Simulation summary

compound  symmetry  case  measured  functional  cell volume per atom [Å^3/atom]
tetragonal CuHg₂GaS₄  #121  -  -  LDA  21.1
Co2HfSi2  I4/mmm  -  -  AM05  12.9
rock salt MgSe  #225  -1.2% [001] uniaxial strain  -  r2SCAN  20.3
orthorhombic In₅As₂Sb₃  #44  -1.5% isotropic strain within the (001) plane  -  PBEsol  31.5
trigonal CdHg₂ZnTe₄  #156  -  -  LDA  31.9
tetragonal LaVO₄  -  -  LaVO4 (P21/c): volume 13.90 Å³/atom (293 K, diffraction)  PBEsol  15.0
MnP-type WP  -  -  volume 14.39 Å³/atom (diffraction)  optB88-vdW  14.9
tetragonal Na₂ZnSnS₄  #121  -  -  B3LYP  25.9
cubic TiPd₇  #225  -1.5% isotropic strain within the (001) plane  -  EAM (force field)  15.1
Sc5InN6  P-3m1  -  -  PET-OMAD-S (machine-learned potential)  11.4
monoclinic Mg₄TaNbN₆  #8  -  -  r2SCAN  13.2
cubic Zn₄OTe₃  #215  -1.5% isotropic strain within the (001) plane  -  r2SCAN  23.2
rhombohedral K₂Na₂HgAs₂  #166  -  -  mBEEF  33.4
rhombohedral CsRbHCl  #160  +1.6% isotropic strain within the (0001) plane  -  LDA  31.6
cubic TiOsGa₂  #216  -  -  PBEsol  14.4
RuCoAl2  Cmmm  -  -  GAM  12.6
MgZnSe2  P-4m2  at 2 GPa  -  HSE03  23.9
cubic ScRh₃C  #221  -  -  r2SCAN  13.5
tetragonal Ti₂Rh  #139  -0.5% isotropic strain within the (100) plane  -  HSE06  15.0
Ti2TaGe  Fm-3m  -  -  MACE-MPA-0 (machine-learned potential)  15.6
orthorhombic Hf₆W₃Pd₂Au  #65  -  -  HSE06  18.5
B2 NiMn  #221  +0.8% [110] uniaxial strain  unstrained NiMn (Pm-3m): volume 13.23 Å³/atom (diffraction)  PBEsol  11.8
B4PAsSb2  I-42m  -1.5% biaxial strain in the (001) plane  -  PBEsol  14.7
monoclinic PbCdSTe  #8  -  -  vdW-DF3-opt2  27.0